Calculated properties

Lu4Ti3O12 (R-3) was studied in SevenNet-0+D3(BJ) (machine-learned potential), where its formation energy equals -3.5 eV per atom.
Within rigid-ion Morse (force field), high-temperature clinoenstatite (MgSiO3) (C2/c) (+1.5% biaxial strain in the (001) plane, other dimensions held) is found to have an energy relative to the unstrained cell of 2.833 meV/atom and a mean in-plane stress, positive in tension of 2.595 GPa.
Within MACE-MPA-0+D3(BJ) (machine-learned potential), GaAlNP (#156) ([11-20] axis strained uniaxially by -3%) is found to have a lowest optical phonon at the zone centre (negative if imaginary) of 114.6 cm⁻¹.
Within DFT (PBE), perovskite lanthanum lutetium oxide ([010] axis strained uniaxially by +1.5%) is found to have a longest distance from Lu to its first shell of neighbours of 2.261 Å and a mean transverse strain of -0.393 %.
Within PET-OMAD-S (machine-learned potential), cubic BaZrO3 (Pm-3m) (-0.8% uniaxial strain along [111]) is found to have a volume of 15 Å³ per atom. When unstrained BaZrO3 (Pm-3m) is measured, the volume is 14.73 Å³/atom (diffraction).
Y4Ti3SnO14 (R-3m) (+4.5% shear strain between [1-100] and [11-20]) was studied in DFT (PBEsol), where its hole mass (harmonic mean over directions) equals 0.782 m_e, its energy relative to the unstrained cell equals 8.095 meV/atom and its shear stress equals 4.851 GPa.
Within DFT (PBE), rock salt barium monotelluride is found to have a lattice constant a of 7.064 Å, a density of 4.992 g/cm³ and a mean distance to the nearest neighbour of 3.532 Å. Experiment gives it a = 7 Å (cF8) and a density of 5.13 g/cm³ (298 K).
InGa3Al2N6 (indium gallium aluminum nitride) (#156) (+2% (11-20) biaxial strain, out-of-plane dimension fixed) was studied in DFT (PBEsol), where its mean distance to the nearest neighbour equals 1.963 Å, its shortest distance from In to its first shell of neighbours equals 2.089 Å and its longest distance from In to its first shell of neighbours equals 2.214 Å.
Within WC, TiNbMo2 (Imm2) (+2.4% biaxial strain in the (001) plane) is found to have a density of states within about 0.2 eV of the Fermi level of 0.944 states/eV per atom.
Within PET-OMat-S (machine-learned potential), FePt2Ni (P3m1) is found to have a formation energy of -0.1 eV per atom.
germanous oxide (GeO) (#129) was studied in r²SCAN+SOC, where its calculated band gap equals 1.0 eV.
Sn4GeS3Te2 (#8) (uniaxial [010] strain of +4.5%, laterally clamped) was studied in DFT (PBEsol), where its energy relative to the unstrained cell equals 12.05 meV/atom and its uniaxial stress, positive in tension equals 3.317 GPa.
BST 50/50 (BaSrTi2O6) (#225) was studied in rigid-ion Morse (force field), where its longitudinal speed of sound in a polycrystal equals 7.197 km/s, its transverse speed of sound in a polycrystal equals 4.063 km/s and its elastic Debye temperature equals 580.4 K.
Within DFT-LDA, SnReS2Se2 (#156) is found to have a density of states within about 0.2 eV of the Fermi level of 0.444 states/eV per atom.
intermetallic LiCaMg2 (#123) (+3.6% (001) biaxial strain, out-of-plane dimension fixed) was studied in DFT (PBE), where its density of states within about 0.2 eV of the Fermi level equals 0.579 states/eV per atom and its mean in-plane stress, positive in tension equals 1.739 GPa.
Ag2TaNbO6 (silver tantalum niobium oxide) (#146) (+1.5% (0001) biaxial strain) was studied in HSE06 hybrid DFT, where its calculated band gap equals 3.4 eV.
Within DFT (PBE), γ-copper monoiodide (#216) (+2% (111) biaxial strain) is found to have a hole mass (harmonic mean over directions) of 0.444 m_e, an energy relative to the unstrained cell of 4.884 meV/atom and a mean in-plane stress, positive in tension of 1.370 GPa. When unstrained CuI (γ, F-43m) is measured, the hole mass is 1.4 m_e.
InAl5N6 (indium aluminum nitride) (#8) was studied in vdW-DF-cx, where its electron effective mass equals 0.32 electron masses.
Li2TaPO6 (R3) was studied in DFT (PBE), where its electron effective mass equals 1.23 electron masses.
Within r²SCAN+D3(BJ), InGaTe2 (R3m) is found to have a volume of 33 Å³ per atom.
niobium iron antimonide half-Heusler was studied in WC, where its bulk modulus equals 183 GPa.
Rb2BrI (#123) was studied in HSE06@PBE, where its calculated smallest direct gap equals 4.307 eV.
WSSe (#160) (P = 1 GPa) was studied in PET-MAD-S 1.6+D3(BJ) (machine-learned potential), where its volume equals 19 Å³ per atom.
A two-dimensional (2D) nanosheet of HfZrS4 (hafnium zirconium sulfide) (biaxial in-plane strain ε = +3%) was studied in MACE-MPA-0+D3(BJ) (machine-learned potential), where its energy relative to the unstrained cell equals 19.35 meV/atom and its mean in-plane stress, positive in tension equals 2.469 N/m.
Mg2GeSnN4 (#7) (+2% (001) biaxial strain) was studied in PBE+D3(BJ), where its hole mass (harmonic mean over directions) equals 0.513 m_e, its energy relative to the unstrained cell equals 7.745 meV/atom and its mean in-plane stress, positive in tension equals 4.837 GPa.
CuCdZn4O6 (copper cadmium zinc oxide) (#146) was studied in WC (remark: doubtful), where its density of states within about 0.4 eV of the Fermi level equals 0.302 states/eV per atom and its spin polarisation near the Fermi level equals -68.61 %.
Within SevenNet-0 (machine-learned potential), CsCuVN2 (cesium copper vanadium nitride) (#115) is found to have a lowest optical phonon at the zone centre (negative if imaginary) of -110.2 cm⁻¹.
LiPbAs (lithium lead arsenide) (#131) was studied in r2SCAN meta-GGA, where its density of states within about 0.2 eV of the Fermi level equals 0.180 states/eV per atom.
Within r2SCAN meta-GGA, cobalt monoaluminide (CoAl) (#198) is found to have a calculated band gap of 0.0 eV. In experiments on CoAl (Pm-3m), the band gap is 0 eV (metallic, no gap).
Within GW (G0W0 from PBE), PbSrF4 (lead strontium fluoride) (#166) (in the unit cell of BaSrF4) is found to have a calculated band gap of 7.0 eV.
Within DFT (PBE), cesium metaniobate (CsNbO3) (#99) (remark: without LO-TO splitting) is found to have a highest zone-center phonon of 840 cm⁻¹.
TiMo (Cmmm) (+2.4% shear strain between [100] and [010]) was studied in PET-MAD-S 1.6 (machine-learned potential) (remark: without LO-TO splitting), where its highest zone-center phonon equals 235 cm⁻¹.